First-principles data

| compound | symmetry | case | theory | remark | bulk modulus [GPa] | observed |
|---|---|---|---|---|---|---|
| Ag₂TiMoO₆ | P4/mmm | - | DFT (PBE) | - | 178 | - |
| La2TiN2S2 | P-6m2 | - | PET-MAD-S 1.6 (machine-learned potential) | - | 104 | - |
| SrHgAsBr | Pmm2 | - | DFT (PBE) | - | 19 | - |
| W₃Mo₃PtAg | Pmmm | - | DFT (PBEsol) | - | 282 | - |
| Cu₂CdZrSe₄ | I-42m | - | r2SCAN meta-GGA | - | 62 | - |
| Sr3Hf3Al16 | C2/m | - | PET-OMAD-S (machine-learned potential) | - | 66 | - |
| arsenolite (arsenious oxide) | - | - | SevenNet-l3i5+D3(BJ) (machine-learned potential) | - | 11 | bulk modulus 7 GPa (synchrotron powder XRD equation of state) |
| ScAlB₄ | Pmmm | - | PET-OMat-S (machine-learned potential) | - | 182 | - |
| ordered Sn₀.₂Si₀.₈ | C2/m | - | r2SCAN+SOC | - | 82 | - |
| Al₃P₂Sb | Imm2 | on the lattice of Ga3P2Sb | DFT (PBE) | - | 69 | - |
| FeCoB₂ | P2₁/m | - | PET-OMat-S (machine-learned potential) | - | 280 | - |
| Ga₆AlP₃As₄ | R3m | - | GFN1-xTB (tight binding) | - | 62 | - |
| YTiSO₆ | P312 | - | MACE-MPA-0 (machine-learned potential) | - | 143 | - |
| VZrC2 | P4/mmm | - | MACE-MPA-0 (machine-learned potential) | - | 244 | - |
| MgCd2BeTe4 | Cm | - | MACE-MPA-0+D3(BJ) (machine-learned potential) | - | 46 | - |
| Be5Zn | P6/mmm | - | vdW-DF-cx | doubtful: the result may have an error that comes from the set-up or the analysis | 180 | - |
| B₃As₂Sb | Imm2 | - | DFT (PBE) | - | 118 | - |
| Ga₆InSb₇ | R3m | - | PET-MAD-S 1.6 (machine-learned potential) | - | 47 | - |
| Nb₄AlN₅ | C2/m | - | PET-OMat-S (machine-learned potential) | - | 256 | - |
| Ni₃Pd | P-3m1 | - | EAM (force field) | - | 140 | - |
| SnSi₂C₃ | Cmc2₁ | - | DFT (PBEsol) | - | 191 | - |
| HfTaNb₂N₄ | P-6m2 | P-6m2 order with 20% unlike pairs | PET-OMat-S (machine-learned potential) | - | 315 | - |
| scandium(III) nitride | P6₃/mmc | - | WC | - | 200 | ScN (Fm-3m): bulk modulus 221 GPa (powder, synchrotron XRD in a diamond anvil cell to 53.9 GPa) |
| wurtzite InAs | P63mc | - | PET-OMat-S (machine-learned potential) | - | 47 | InAs (F-43m): bulk modulus 58 GPa (300 K) |